We ran PET-OMat-S (machine-learned potential) on tetragonal Ti5Co11 in P4mm and found that its volume per atom is 11.9 Å³/atom.
When monoclinic ZrSnS2Se2 in Cm ((100) biaxial strain, ε = -2.4%) is calculated with LDA, the volume per atom is 22.5 Å³/atom.
When rhombohedral ZrSiS4 in R-3m is calculated with r2SCAN, the volume per atom is 17.8 Å³/atom.
When SnGeSi6 in R3m is calculated with PBE, the volume per atom is 22.5 Å³/atom.
We ran r2SCAN on cubic CuIn in Pm-3m and found that its volume per atom is 17.0 Å³/atom.
When ZrSiO4 in F-43m is calculated with PET-MAD-S 1.6 (machine-learned potential), the volume per atom is 23.2 Å³/atom. In experiments on ZrSiO4 (I41/amd), the volume is 10.91 Å³/atom (diffraction).
When tetragonal Zr2CN in P4/mmm is calculated with LDA, the volume per atom is 12.1 Å³/atom.
We ran PBE on trigonal Ta2V3CN4 in P3m1 and found that its volume per atom is 9.8 Å³/atom.